Computed values

* TaCoAgZn [P4mm], at 8 GPa: GGA-PBEsol ρ 12.57 g cm⁻³, mean nearest-neighbour distance 2.514 Å, ⟨d$_{NN}$⟩ (Co site, 9-fold coordination) 2.528 Å
* hexagonal NaPt$_{3}$Al [P6/mmm, hexagonal], under uniaxial strain of -2% in the [0001] direction: GGA-PBE mean transverse strain ε$_{trans}$ 0.551 %
* zinc-blende ZnS [F-43m], -2% uniaxial strain along [111]: PET-MAD-S 1.6 (machine-learned potential) (remark: without LO-TO splitting) top zone-centre optical mode 284 cm^-1 [measured: unstrained ZnS (F-43m): highest zone-centre phonon = 277 cm⁻¹ (Raman scattering at room temperature)]
* cubic AsTe [Fm$\bar{3}$m, cubic], under uniaxial strain of +0.8% in the [111] direction: PBE+D3 E$_{strained}$ − E$_{unstrained}$ 0.096 meV atom⁻¹, uniaxial stress (tension positive) 0.280 GPa
* trigonal K$_{2}$PtC$_{2}$ [P$\bar{3}$m1, trigonal]: HSE06@PBE calculated smallest direct gap 1.704 eV
* tetragonal Sr$_{2}$RuNbO$_{6}$ [I4/m, tetragonal]: GGA-PBE unit-cell parameter a 5.642 Å, length of lattice vector c 8.046 Å, ρ 6.032 g cm⁻³, mean nearest-neighbour distance 2.131 Å
* CrAsS4, sheet, +2.25% biaxial strain in its plane: r²SCAN (remark: not the ground state) mean nearest-neighbour distance 2.222 Å, vertical distance between the top and bottom atoms 3.576 Å, d$_{min}$(S–first shell) 2.151 Å, longest center-to-vertex distance in the S coordination polyhedron 2.496 Å
* hexagonal Zr$_{3}$C [P6$_{3}$22, hexagonal]: SevenNet-l3i5 (machine-learned potential) cell volume per atom 19 Å^3/atom
* trigonal NiAl$_{2}$ [P$\bar{3}$m1, trigonal]: MEAM (force field) (remark: without LO-TO splitting) top zone-centre optical mode 314 cm^-1
* InScN2 [P4/mmm]: GGA-PBE cell volume per atom 12 Å^3/atom
* beta-SnSe, under biaxial strain of +0.8% in the (010) plane: HSE06@PBE (remark: doubtful) calculated VBM–CBM gap 0.8 eV [measured: unstrained SnSe (Pnma): band gap = 0.88 eV (polycrystal, 95% dense, UV-Vis-NIR reflectance)]
* orthorhombic Pt$_{2}$Pd$_{4}$GeSi$_{2}$ [Amm2, orthorhombic], under uniaxial strain of +1.6% in the [001] direction: SevenNet-l3i5 (machine-learned potential) E$_{strained}$ − E$_{unstrained}$ 0.819 meV atom⁻¹, uniaxial stress (tension positive) 1.077 GPa
* rutile SnO2 [P42/mnm], -2% uniaxial strain along [100]: GGA-PBEsol CBM effective mass 0.18 m0 [measured: unstrained SnO2 (P42/mnm): electron mass = 0.3 m_e (density-of-states)]
* tetragonal VMn$_{2}$Al [P4$_{2}$/mmc, tetragonal]: LDA (remark: doubtful) net spin moment 0.5 μ_B/atom [measured: VMn2Al (L2_1 Heusler, Fm-3m): saturation moment per atom = 0.5 μB]
* trigonal Al$_{3}$BiAsSb [P3m1, trigonal]: GGA-PBEsol ΔE$_{f}$ -0.1 eV per atom
* rhombohedral HfSi$_{3}$O$_{8}$ [R3m, rhombohedral]: GGA-PBEsol ΔE$_{f}$ -2.9 eV per atom